PBE predicts that ordered Hf₀.₅Zr₀.₅NbO₄ in Pm (uniaxial strain ∥ [001]: -1.5%) (remark: doubtful) has a N(E) within ~0.4 eV of E_F of 0.432 states/eV per atom.

PBEsol0 gives YScAl2O6 in I-42m a computed direct band gap of 5.410 eV.

PBEsol+D3(BJ) predicts that wurtzite GaP in P6₃mc has a volume of 20.1 Å^3/atom. Measurements on GaP (F-43m) find a volume of 20.24 Å³/atom (diffraction).

PBE predicts that ordered Al₀.₅Ga₀.₅N in P3m1 (uniaxial strain ∥ [1-100]: -1%) has an orientationally averaged effective hole mass (harmonic average) of 0.598 m_0, an E(ε) − E(0) of 1.016 meV atom⁻¹ and a stress along the uniaxial loading direction (positive for tension) of -2.968 GPa.

PBE predicts that ordered In₀.₅Ga₀.₅Se in I222 (biaxially strained by +1% in the (001) plane) has a longest In bond length in the first coordination shell of 3.485 Å and a (001) out-of-plane strain of -0.768 %.

PET-OMAD-S (machine-learned potential) gives MgZnO2 in P3m1 (-2.25% uniaxial strain along [11-20]) a volume of 11.8 Å^3/atom.

WC predicts that Li₄Co₃NiO₈ in R-3m has a N(E) within ~0.4 eV of E_F of 0.217 states/eV per atom, a spin polarization near the Fermi level of 64.66 % and a largest single-site spin moment (m_max) of 0.862 μ_B.

PBE gives ScIn2GaO6 in R3 a Debye temperature Θ_D from the average sound velocity of 481.9 K.